Calculated properties

rSCAN predicts that neutral Pb on the S site (Pb_S) in SnPbSSe (space group R3m) (pure-element reservoirs, 28-atom supercell) (remark: doubtful: it includes the strain energy of another functional's geometry) has a formation energy of 2.9 eV. revPBE+D3(BJ) predicts that a Bi atom occupying a S lattice site (Bi_S) (3-fold site) in Sb2S3 (space group C2/m) (substituted fraction x = 1/18) (remark: doubtful: it includes the strain energy of another functional's geometry) has a substitution energy of 1.3 eV. rVV10 gives a sheet of α-GeSe (space group Pnma) (4 layers) a cleavage energy of 0.5 J/m^2. DFT-PBE gives a free-standing 2D crystal of GeTiO3 an ionization potential (IP) of 5.7 eV. SevenNet-0 (machine-learned potential) gives a neutral O interstitial in GdPtBi (space group F-43m) (24-atom cell, from the pure elements) a formation energy of -1.8 eV. HSE06@PBE gives corundum-type In2O3(0001) surface (t_film = 4.8 Å) a computed band gap E_g of 2.7 eV. In the lab, bulk In2O3 (rhombohedral (corundum-type), from the matched diffraction card and hexagonal indexing, R-3c) shows an optical gap of 3.08 eV (powder, UV-visible absorption). WC gives rhombohedral LaOF(11-20) surface (t_film = 6.0 Å) a γ_surf of 1.0 J/m^2. DFT-PBE predicts that In2GaN3(11-20) surface (space group P3m1) (t_film = 3.4 Å) has an ionization potential (IP) of 5.5 eV. PET-OMAD-S+D3(BJ) (machine-learned potential) predicts that ordered Sb4Te1.5Se1.5 (space group C2/m) has an E_f of -0.1 eV per atom. DFT-PBEsol predicts that neutral Ir on the Co site (Ir_Co) in IrCoAl2 (space group P4/mmm) (pure-element reservoirs, 32-atom supercell) has a formation energy of -0.6 eV. rVV10 gives PbCdSSe (space group P3m1) (remark: doubtful: it includes the strain energy of another functional's geometry) an E_f of -0.5 eV per atom. PBEsol+D3 predicts that AlB2N3(1 0 0) surface (space group I-4m2) (t_film = 5.4 Å) (remark: doubtful: it includes the strain energy of another functional's geometry) has a γ_surf of 1.8 J/m^2.